DFT results

HfSi$_{3}$C$_{2}$Ge$_{2}$ (space group Cmm2, No. 35) | AM05 (remark: doubtful: it includes the strain energy of another functional's geometry) | E$_{f}$: 0.2 eV atom⁻¹
NbMo (space group R-3m) | r2SCAN | E$_{f}$: 0.3 eV atom⁻¹
GaAlO$_{3}$ (space group R32, No. 155) | SevenNet-0 (machine-learned potential) | E$_{f}$: -2.4 eV atom⁻¹
Au$_{3}$Cu$_{5}$Sn$_{8}$ (space group P$\bar{3}$m1, No. 164) | vdW-DF-cx | E$_{f}$: 0.0 eV atom⁻¹
ordered MoSe$_{1.5}$Te$_{0.5}$ (space group Pmn2$_{1}$, No. 31) | PBEsol (remark: doubtful: it includes the strain energy of another functional's geometry) | E$_{f}$: -0.6 eV atom⁻¹
HfNb$_{5}$CN$_{5}$ (space group P3m1, No. 156) | MACE-MPA-0 (machine-learned potential) | E$_{f}$: -1.0 eV atom⁻¹
IrCu$_{7}$ (space group P4/mmm, No. 123) | PBE (remark: doubtful: it includes the strain energy of another functional's geometry) | E$_{f}$: 0.1 eV atom⁻¹
Ni$_{2}$PdSn (space group Fm$\bar{3}$m, No. 225) | PBE | E$_{f}$: -0.2 eV atom⁻¹
MgSn$_{5}$O$_{6}$ (space group Cm, No. 8) | PBE+D3(BJ) | E$_{f}$: -1.5 eV atom⁻¹
ordered In$_{0.5}$Ga$_{0.5}$As$_{0.375}$Sb$_{0.625}$ (space group Pmm2, No. 25) | TPSS (remark: doubtful: it includes the strain energy of another functional's geometry) | E$_{f}$: -0.1 eV atom⁻¹
Sr3Ru2O5Br2 (space group I4/mmm) | PBEsol | E$_{f}$: -1.9 eV atom⁻¹
ordered Ga$_{1.5}$Al$_{0.5}$O$_{3}$ (space group Cm, No. 8) | r2SCAN (remark: doubtful: it includes the strain energy of another functional's geometry) | E$_{f}$: -2.3 eV atom⁻¹
WGeSiO$_{6}$ (space group P2, No. 3) | PBEsol (remark: doubtful: it includes the strain energy of another functional's geometry) | E$_{f}$: -2.0 eV atom⁻¹
InGaScAlO6 (space group R3) | SevenNet-0 (machine-learned potential) | E$_{f}$: -2.5 eV atom⁻¹
ScAuZn (space group P6$_{3}$/mmc, No. 194) | PET-MAD-S 1.6 (machine-learned potential) | E$_{f}$: -0.7 eV atom⁻¹
CoIr$_{2}$Si$_{6}$ (space group I4/mmm, No. 139) | r2SCAN (remark: doubtful: it includes the strain energy of another functional's geometry) | E$_{f}$: -0.5 eV atom⁻¹
Ge5S2Se3 (space group C2/m) | PBEsol | E$_{f}$: -0.2 eV atom⁻¹
Mn$_{6}$BP (space group C2, No. 5) | PBE | E$_{f}$: -0.3 eV atom⁻¹
Rb$_{2}$AuCuO$_{4}$ (space group Amm2, No. 38) | SevenNet-0 (machine-learned potential) | E$_{f}$: -0.9 eV atom⁻¹
Zr$_{3}$Si$_{3}$N$_{8}$ (space group Imm2, No. 44) | LDA (remark: doubtful: it includes the strain energy of another functional's geometry) | E$_{f}$: -1.3 eV atom⁻¹
NbWO$_{5}$ (space group I4mm, No. 107) | PBE (remark: doubtful: it includes the strain energy of another functional's geometry) | E$_{f}$: -2.3 eV atom⁻¹
ErZrC$_{2}$ (space group R$\bar{3}$m, No. 166) | SevenNet-0 (machine-learned potential) | E$_{f}$: -0.5 eV atom⁻¹
CuTe (space group P6$_{3}$/mmc, No. 194) | MS2 (remark: doubtful: it includes the strain energy of another functional's geometry) | E$_{f}$: 0.0 eV atom⁻¹ [experiment: CuTe (Pmmn): formation enthalpy = -23.6 kJ/mol, or -0.1223 eV/atom (powder, 298 K, emf)]
Na$_{4}$MnCu$_{3}$F$_{12}$ (space group Im$\bar{3}$m, No. 229) | PBE+U | E$_{f}$: -2.4 eV atom⁻¹
ZrN (space group P6$_{3}$/mmc, No. 194) | PBE (remark: doubtful: it includes the strain energy of another functional's geometry) | E$_{f}$: -1.4 eV atom⁻¹ [experiment: ZrN (B1, Fm-3m): formation enthalpy = -365.5 kJ/mol]
ordered PdNiSi$_{0.5}$Ge$_{1.5}$ (space group Pm, No. 6) | r2SCAN (remark: doubtful: it includes the strain energy of another functional's geometry) | E$_{f}$: -0.3 eV atom⁻¹
ordered WTiS$_{0.5}$Te$_{3.5}$ (space group Cm, No. 8) | r2SCAN (remark: doubtful: it includes the strain energy of another functional's geometry) | E$_{f}$: -0.4 eV atom⁻¹
LuS (space group P6$_{3}$mc, No. 186) | r²SCAN+D3(BJ) | E$_{f}$: -1.7 eV atom⁻¹ [experiment: LuS (Fm-3m): formation enthalpy = -416.6 kJ/mol, or -2.159 eV/atom (powder, 298 K, Knudsen effusion mass spectrometry with Gibbs-Duhem integration)]
PdNiSi$_{2}$ (space group P2$_{1}$/m, No. 11) | r2SCAN (remark: doubtful: it includes the strain energy of another functional's geometry) | E$_{f}$: -0.5 eV atom⁻¹
HMnSe$_{2}$ (space group Cmcm, No. 63) | PBEsol | E$_{f}$: -0.2 eV atom⁻¹
Ga$_{2}$PN (space group P$\bar{4}$m2, No. 115) | PBEsol | E$_{f}$: -0.2 eV atom⁻¹
ZrVN2 (space group P-3m1) | PBE (remark: doubtful) | E$_{f}$: -1.1 eV atom⁻¹